{"compound": "CuAuGa2Se4", "space_group": "#82", "system": "cell parameters taken from CuAgGa2Se4", "method": "B3LYP", "calculated smallest direct gap [eV]": 1.102}
{"compound": "Sr3Hf2ZrO9", "space_group": "#123", "method": "DFT-LDA", "calculated smallest direct gap [eV]": 3.683}
{"compound": "SbTaCl8", "space_group": "#65", "system": "at 0.5 GPa", "method": "HSE06@PBE", "calculated smallest direct gap [eV]": 2.167}
{"compound": "TiSn2O6", "space_group": "#5", "method": "HSE", "calculated smallest direct gap [eV]": 4.682}
{"compound": "ordered CsPbCl1.5Br1.5", "space_group": "#47", "method": "GGA-PBE", "calculated smallest direct gap [eV]": 1.446, "observed": "CsPbCl1.5Br1.5 (alloy, Pnma): band gap = 2.72 eV"}
{"compound": "RbLaF4", "space_group": "#166", "system": "(0001)-plane biaxial strain: +1.6%", "method": "GW (G0W0 from PBE)", "remark": "doubtful", "calculated smallest direct gap [eV]": 13.78}
{"compound": "Pb3Ti2SnO9", "space_group": "#6", "system": "+2.25% biaxial strain parallel to (001), zero out-of-plane strain", "method": "r2SCAN0", "calculated smallest direct gap [eV]": 4.513}
{"compound": "gallium phosphide", "space_group": "#194", "system": "at 1.5 GPa", "method": "r2SCAN+rVV10", "calculated smallest direct gap [eV]": 0.844, "observed": "GaP (F-43m) at ambient pressure: smallest direct gap = 2.74 eV"}